Computed values

* Fe-Co-Pt compound Fe₂CoPt (space group No. 71), (010)-oriented surface, 6.4 Å film: DFT (LDA) work function 5.38 eV
* zinc-blende GaSb (space group F-43m), (110) surface, 17.3 Å film: DFT-PBEsol surface energy σ 0.57 J m-2
* rocksalt CaSe (space group No. 225), (001)-oriented surface, 11.9 Å film: DFT-PBE average distance from each atom to its closest neighbor 2.941 Å, film thickness measured between the outermost atomic centers 9.043 Å, minimum atomic pair distance r_min 2.902 Å
* indium antimonide (InSb), (110)-oriented surface, 11.4 Å film: PBE+D2 calculated bandgap energy 0.60 eV [measured: bulk InSb (F-43m): band gap 0.16 eV]
* indium gallium phosphide (In₃Ga₂P₅) (space group No. 119): DFT-PBE elastic stiffness coefficient c13 49.00 GPa, elastic stiffness coefficient c33 101.1 GPa, elastic stiffness coefficient c44 47.67 GPa, Voigt-Reuss-Hill Poisson ratio ν_VRH 0.262, Vickers hardness (empirical model) 5.615 GPa, isotropic aggregate VP 5.112 km s⁻¹
* Co-Al compound Co₃Al₈ (space group No. 12): DFT (LDA) unit-cell parameter a 8.320 Å, unit-cell parameter b 3.624 Å, lattice parameter c 9.672 Å, ρ_calc 4.623 g/cm³, average distance from each atom to its closest neighbor 2.538 Å, conventional unit cell angle β 104.7 °
* magnesium zinc oxide (MgZnO₂) (space group No. 123): DFT-PBE calculated smallest direct gap 2.602 eV [measured: MgZnO2 (alloy, P63mc): band gap 4.5 eV (film)]
* cubic TiC, Mo substitutional on Ti (Mo_Ti), 1 in 16: revTPSS (remark: doubtful: it includes the strain energy of another functional's geometry) substitution energy 1.31 eV
* BiSb₃S₃Te₃, freestanding sheet: DFT-PBE unit-cell parameter a 4.148 Å, unit-cell parameter b 7.183 Å, vertical distance between the top and bottom atoms 7.185 Å
* zirconium platinum silicide (ZrPtSi) (space group No. 62), neutral Pt vacancy (V_Pt), 24-atom cell, from the pure elements: DFT-PBE defect formation enthalpy ΔHf 3.04 eV
* In₄AsP₃ (space group No. 215), neutral In-on-As antisite defect (In_As), 32-atom cell, from the pure elements: DFT-r2SCAN defect formation enthalpy ΔHf 2.92 eV
* yttrium lutetium chloride (YLuCl₆) (space group No. 5), freestanding sheet, 2 layers: vdW-DF-cx ionization potential 8.04 eV
* potassium silver gold antimonide (K₄AgAuSb₂) (space group No. 12): vdW-DF-C09 atomic volume 31.7 Å³ per atom
* CaGa4O7 (space group C2/c), neutral Ga vacancy (site 1 of 2), 24-atom cell: DFT-PBEsol total magnetic moment per cell 3 μB, maximum spin magnetic moment on a single atom 0.780 μB
* rutile GeO₂, In substitutional on Ge (In_Ge), 1 in 8: DFT-PBEsol (remark: doubtful) calculated widest band gap in the vicinity of the Fermi level 1.490 eV [measured: undoped GeO2 (rutile, P42/mnm): band gap 4.68 eV]
* Na3VO4 (space group I-42m): DFT-PBEsol atomic volume 14.9 Å³ per atom
* barium strontium zirconium oxide (BaSrZr₂O₆) (space group No. 121): DFT-PBE elastic stiffness coefficient c33 304.6 GPa, elastic stiffness coefficient c44 83.32 GPa, Voigt-Reuss-Hill Poisson ratio ν_VRH 0.244, isotropic aggregate VP 6.798 km s⁻¹, transverse acoustic velocity vT in polycrystalline form 3.955 km s⁻¹, Debye temperature from elastic constants 531.3 K
* cadmium iron chloride (CdFeCl₄) (space group No. 12), freestanding sheet, 2 layers: rev-vdW-DF2 N(E) within ~0.2 eV of EF 0.649 states/eV per atom, spin polarization near the Fermi level -100 %, maximum spin magnetic moment on a single atom 3.507 μB
* titanium molybdenum silicide (TiMoSi₂), (100)-cut slab, about 8 Å thick (on the ordered crystal's own axes), with Hf for the outermost Ti: DFT-r2SCAN work function 4.00 eV
* 2H-WTe₂: GLLB-SC direction-averaged hole mass mh (harmonic mean) 0.451 m_e
* ruthenium cobalt nickel silicide (RuCoNiSi₆) (space group No. 44): DFT-PBE unit-cell parameter a 3.822 Å, unit-cell parameter b 5.576 Å, lattice parameter c 11.59 Å, ρ_calc 5.205 g/cm³, average distance from each atom to its closest neighbor 2.339 Å, minimum atomic pair distance r_min 2.319 Å
* lead oxide (PbO), freestanding sheet: DFT-PBE electron affinity (EA) 2.01 eV
* vacancy-ordered double perovskite SnCs₂Cl₆, (110)-oriented surface, 11.0 Å film: HSE06@PBE ionization potential 8.12 eV
* AlInAsSb (space group No. 17), (110)-oriented surface, 4.4 Å film: PET-OMat-S (machine-learned potential) surface energy σ 0.36 J m-2
* xenotime YPO₄ (space group No. 141): HSE06@PBE calculated bandgap energy 8.09 eV [measured: optical gap 8.55 eV (powder, 7 K, exciton peak in VUV luminescence excitation spectrum)]
* HfTiSi4 (space group Amm2): SCAN N(E) within ~0.4 eV of EF 0.245 states/eV per atom
* In2O3 (space group C2/m): DFT-PBEsol In–neighbour distance averaged over the 6 closest atoms 2.223 Å
* scandium aluminum nitride (Sc₃AlN₄) (space group No. 166), Hg substitutional on Al (Hg_Al), 1 in 4: DFT-PBEsol unit-cell parameter a 3.144 Å, lattice parameter c 30.35 Å, average distance from the dopant site to its 6 nearest neighbors 2.299 Å, volumetric strain based on volume per atom 3.326 %
* Ba-Hf-Al compound BaHfAl₄ (space group No. 216), Ti substitutional on Hf (Ti_Hf), 1 in 4: WC (remark: doubtful: it includes the strain energy of another functional's geometry) substitution energy 0.24 eV
* antifluorite Be₂B, (111)-oriented surface, 15.8 Å film: r2SCAN+D3(BJ) work function 4.12 eV
* Si, (111)-oriented surface, 15.7 Å film, hydrogen-capped: DFT-PBE calculated bandgap energy 0.89 eV [measured: bulk Si (cubic, Fd-3m): band gap 1.11 eV]
* titanium oxide (TiO₂) (space group No. 152): GLLB-SC calculated bandgap energy 5.86 eV [measured: TiO2 (TiO2(B)): band gap 3.0 eV (n-type)]